Computed values

We ran PBE+rVV10L on ordered Cd0.5Zn0.5Te (R3m) and found that its electron effective mass m* is 0.06 m_e. When MnFePt6 (P4/mmm) is calculated with SevenNet-0 (machine-learned potential), the bulk modulus B is 217 GPa. When wurtzite indium monoarsenide (+1% biaxial strain in the (11-20) plane) is calculated with GFN1-xTB (tight binding), the average volume per atom is 28.4 Å3/atom. In the lab, unstrained InAs (F-43m) shows a volume of 27.79 Å³/atom (diffraction). We ran DFT-LDA on La3AlO6 (R32) and found that its calculated energy gap is 3.55 eV. We ran r2SCAN meta-GGA on ordered Mg0.2Zn0.8S (R3m) (-2.4% uniaxial strain along [11-20]) and found that its calculated energy gap is 2.76 eV. When YCd (Pm-3m) (on the lattice of TmCd) is calculated with r2SCAN meta-GGA, the electronic density of states near the Fermi level (within about 0.2 eV) is 0.856 states/eV per atom and the mean magnitude of the group velocity on the Fermi surface is 4.231 10⁵ m/s. When a sheet of ZnSnS2 is calculated with PBE+SOC (remark: doubtful: it includes the strain energy of another functional's geometry), the E_f is -0.46 eV per atom. When InAlP2 (P3m1) is calculated with HSE06 hybrid DFT, the calculated energy gap is 2.23 eV. Experiment gives In0.5Al0.5P (zincblende random alloy, F-43m) a smallest direct gap of 2.6 eV (film, low-temperature optical absorption). We ran DFT-LDA on CdMg5Te6 (C2) (-1% uniaxial strain along [010]) and found that its average volume per atom is 25.6 Å3/atom. We ran r2SCAN meta-GGA on SrCaDySbO6 (F-43m) and found that its electronic density of states near the Fermi level (within about 0.2 eV) is 0.662 states/eV per atom, its spin polarisation near the Fermi level is -100 % and its maximum local spin moment is 4.832 μB. We ran r2SCAN meta-GGA on ordered Si1.5Sn0.25Ge0.25C (P1) (+1% biaxial strain in the (001) plane, other dimensions held) and found that its electronic density of states near the Fermi level (within about 0.4 eV) is 0.195 states/eV per atom, its E_strained − E_unstrained is 2.668 meV atom⁻¹ and its mean in-plane stress σ_∥ (positive = tensile) is 3.122 GPa. We ran r2SCAN meta-GGA on orthorhombic nickel monosilicide (Pnma) (+1.2% uniaxial strain along [001]) and found that its average volume per atom is 11.9 Å3/atom. In the lab, unstrained NiSi (Pnma) shows a volume of 12.15 Å³/atom (diffraction). We ran DFT (PBEsol) on calcium nitride bromide (R-3m) (+2.25% biaxial strain in the (0001) plane) and found that its E_strained − E_unstrained is 8.912 meV atom⁻¹ and its mean in-plane stress σ_∥ (positive = tensile) is 3.103 GPa. We ran DFT (PBEsol) on Hf2Ag (Fmmm) and found that its average volume per atom is 19.8 Å3/atom. When Ti3CN2 (Immm) (+2.4% biaxial strain in the (010) plane, other dimensions held) is calculated with WC, the electronic density of states near the Fermi level (within about 0.2 eV) is 0.380 states/eV per atom. When an atomically thin sheet of Mg2PBr is calculated with RPBE, the lowest optical phonon frequency at Γ (imaginary shown as negative) is 55.97 cm^-1. When RbNa2FeF5 (P4/mbm) is calculated with PBE+U, the unit cell dimension a is 6.857 Å and the unit-cell edge length c is 6.047 Å. We ran PET-MAD-S 1.6+D3(BJ) (machine-learned potential) on potassium metaniobate (Pm-3m) (+3% biaxial strain in the (001) plane) (remark: without LO-TO splitting) and found that its highest phonon wavenumber at q = 0 (without LO–TO splitting) is 460 cm^-1. When unstrained KNbO3 (cubic, Pm-3m) is measured, the highest zone-centre phonon is 826 cm⁻¹ (710 K, LO3 mode, IR reflectance). When wurtzite AlP (P63mc) is calculated with DFT (PBEsol), the calculated smallest direct gap is 2.321 eV. In the lab, AlP (zincblende, F-43m) shows a smallest direct gap of 3.63 eV (4 K, optical). When a sheet of ZrTiSeS3O2 is calculated with DFT (PBEsol) (remark: doubtful), the EA is 4.59 eV. When copper monoxide (P63/mmc) is calculated with PBE+D3(BJ), the calculated energy gap is 0.00 eV. When Al2B3N3P2 (Cm) (at 15 GPa) is calculated with DFT-LDA, the electron effective mass m* is 0.45 m_e. When ordered Ga0.5Al0.5P (P-4m2) is calculated with DFT (PBEsol), the average volume per atom is 20.3 Å3/atom. When Ta2I2F11 (C2) is calculated with rev-vdW-DF2, the E_f is -2.79 eV per atom.